First-principles data

Compound & Symmetry & Case & expt. & Theory & Remark & Result \\
\hline
tetragonal YCo$_{2}$P$_{2}$ & I4/mmm, #139 & -2.4% isotropic strain within the (100) plane & - & hybrid DFT (HSE06) & without LO-TO splitting & highest optical phonon frequency at Γ 458 1/cm \\
orthorhombic PbCd$_{2}$S$_{2}$Se & Cmc2$_{1}$, #36 & - & - & hybrid DFT (HSE06) & - & crystallographic density D$_{x}$ 5.420 g cm⁻³; nearest-neighbor distance averaged over all atoms 2.618 angstrom; length of lattice vector a 13.45 angstrom; lattice constant b 7.810 angstrom; lattice constant c 6.712 angstrom; avg. NN distance at the Cd site (6 neighbors) 3.096 angstrom \\
trigonal Ba$_{2}$H$_{3}$Cl & P$\bar{3}$m1, #164 & - & - & SevenNet-0 (machine-learned potential) & - & bulk elastic modulus 43 GPa \\
orthorhombic KLiCu$_{2}$Br$_{4}$ & I222, #23 & ε_[010] = -0.5%, uniaxial & - & hybrid DFT (HSE06) & - & computed VBM–CBM gap 3.43 eV \\
hexagonal Ba$_{2}$Ag$_{2}$AsP & P$\bar{6}$m2, #187 & - & - & DFT (r2SCAN) & - & length of lattice vector a 4.567 angstrom; lattice constant c 8.973 angstrom; crystallographic density D$_{x}$ 6.109 g cm⁻³; nearest-neighbor distance averaged over all atoms 2.905 angstrom; average nearest-neighbor distance around Ag (CN = 3) 2.637 angstrom \\
trigonal Ga$_{2}$AlPAs$_{2}$ & P3m1, #156 & biaxially strained by +1.5% in the (0001) plane, cell otherwise fixed & - & RS-DDH & - & computed smallest valence-to-conduction band gap at the same k-point 1.501 eV \\
trigonal RbGeSbI$_{6}$ & P312, #149 & - & - & TASK & doubtful & m$_{e}$* 1.42 m₀ \\
tetragonal ScPt$_{2}$Cu & I4/mmm, #139 & - & - & DFT (PBEsol) & without LO-TO splitting & highest optical phonon frequency at Γ 250 1/cm \\
monoclinic GaAlBiSb & Cc, #9 & shear strain of +4.5% between the [001] and [010] directions & - & HISS & - & computed smallest valence-to-conduction band gap at the same k-point 0.730 eV; strain energy 6.985 meV per atom; shear stress 1.669 GPa \\
RbCsTl2BrCl3 & Pm & - & - & PET-OMAD-S (machine-learned potential) & - & ΔH$_{f}$ -1.44 eV/atom \\
orthorhombic Ti$_{2}$WMoS$_{2}$Se$_{6}$ & Pmm2, #25 & +2% isotropic strain within the (010) plane & - & vdW-DF-cx & - & near-Fermi-level density of states (DOS, window half-width ≈ 0.4 eV) 0.590 states/eV per atom \\
hexagonal La$_{2}$AgSi$_{3}$ & P$\bar{6}$m2, #187 & - & - & hybrid DFT (HSE06) & doubtful: it includes the strain energy of another functional's geometry & ΔH$_{f}$ -0.65 eV/atom \\
triclinic PbGeCl$_{2}$I$_{2}$ & P$\bar{1}$, #2 & fixed SnPbCl$_{2}$I$_{2}$ cell & - & hybrid DFT (HSE06) & - & computed VBM–CBM gap 3.20 eV \\
tetragonal ordered MgS$_{0.5}$Se$_{0.5}$ & I$\bar{4}$2d, #122 & -2% isotropic strain within the (001) plane & - & PBE0 & - & computed smallest valence-to-conduction band gap at the same k-point 4.719 eV \\
orthorhombic Sr$_{2}$PtP & Amm2, #38 & - & - & LDA (VWN) & - & near-Fermi-level density of states (DOS, window half-width ≈ 0.2 eV) 0.623 states/eV per atom; Fermi velocity averaged over the Fermi surface 2.917 10⁵ m/s \\
alpha-KHF2 & I4/mcm & - & volume = 13.68 Å³/atom (diffraction) & PET-MAD-S 1.6 (machine-learned potential) & - & average volume per atom 13.3 Å3/atom \\
Li$_2$RbBN$_2$ & I4/mmm & - & - & PET-OMAD-S+D3(BJ) (machine-learned potential) & - & C$_{44}$ 22.64 GPa; Hill-averaged Poisson ratio 0.316; longitudinal acoustic velocity (polycrystalline average) 5.522 km s⁻¹; v$_{t}$ (polycrystal) 2.862 km s⁻¹; θ$_{D}$ from the mean sound velocity 420.6 K \\
tetragonal MgPt & P4/mmm, #123 & - & - & DFT (r2SCAN) & - & near-Fermi-level density of states (DOS, window half-width ≈ 0.2 eV) 0.212 states/eV per atom \\
tetragonal AgGaSnO$_{4}$ & I$\bar{4}$, #82 & fixed AgScSnO$_{4}$ cell & - & DFT (PBEsol) & - & computed VBM–CBM gap 0.44 eV \\
CuInTe2 & I-42d & - & volume = 29.33 Å³/atom (diffraction) & DFT (r2SCAN) & - & average volume per atom 30.3 Å3/atom \\
hexagonal FeAl$_{2}$Si & P6$_{3}$/mmc, #194 & - & - & WC & - & near-Fermi-level density of states (DOS, window half-width ≈ 0.2 eV) 0.362 states/eV per atom \\
trigonal CV$_{2}$ & P$\bar{3}$m1, #164 & ε_[0001] = +1%, uniaxial & - & DFT (r2SCAN) & - & mean transverse normal strain -0.167 % \\
rhombohedral K$_{2}$LaTlI$_{6}$ & R3, #146 & - & - & HISS & - & computed smallest valence-to-conduction band gap at the same k-point 4.330 eV \\
cubic GaAg$_{3}$ & Pm$\bar{3}$m, #221 & - & - & DFT (r2SCAN) & without LO-TO splitting & highest optical phonon frequency at Γ 160 1/cm \\
tetragonal Ti$_{3}$W$_{2}$Ru & P4/mmm, #123 & - & - & DFT (r2SCAN) & - & c-axis resistivity scaling figure of merit (ρ$_{0λ}$) 12.19 10⁻¹⁶ Ω m² \\
Ni2 P2 Sm1 & No. 69 & +2% biaxial strain parallel to (001) & - & HSE03 & - & computed VBM–CBM gap 0.00 eV \\
Ga4Al4TeSe7 & P3m1 & -1% uniaxial strain along [11-20] & - & PET-MAD-S 1.6+D3(BJ) (machine-learned potential) & without LO-TO splitting & highest optical phonon frequency at Γ 442 1/cm \\
trigonal RbLiGeF$_{6}$ & P312, #149 & - & - & DFT (PBEsol) & - & C$_{33}$ 45.21 GPa; C$_{44}$ 14.07 GPa; Hill-averaged Poisson ratio 0.293; longitudinal acoustic velocity (polycrystalline average) 3.725 km s⁻¹; v$_{t}$ (polycrystal) 2.015 km s⁻¹; θ$_{D}$ from the mean sound velocity 268.2 K \\
NiSn & P63/mmc & - & - & DFT (r2SCAN) & - & near-Fermi-level density of states (DOS, window half-width ≈ 0.4 eV) 0.489 states/eV per atom; max. Γ phonon freq. (computed cell) 259.0 1/cm \\
A-type yttria & P$\bar{3}$m1, #164 & +0.8% isotropic strain within the (0001) plane & unstrained Y2O3 (cubic, Ia-3): band gap = 5.6 eV & DD-r2SCANH & - & computed smallest valence-to-conduction band gap at the same k-point 7.107 eV \\
tetragonal magnesium orthogermanate & I$\bar{4}$2d, #122 & - & Mg2GeO4 (spinel, Fd-3m): shear modulus = 110 GPa (single crystal, 298 K) & DFT (PBEsol) & - & G$_{H}$ 34.37 GPa; E$_{VRH}$ 88.20 GPa; C$_{11}$ 90.98 GPa; C$_{12}$ 67.95 GPa; C$_{13}$ 46.88 GPa; C$_{33}$ 104.3 GPa \\
rhombohedral Ba$_{2}$MgB$_{2}$O$_{6}$ & R$\bar{3}$m, #166 & - & - & HSE06+BSE & - & E$_{B}$ of the lowest-lying direct exciton 0.646 eV; RI at 589 nm (incl. excitons) 1.897 \\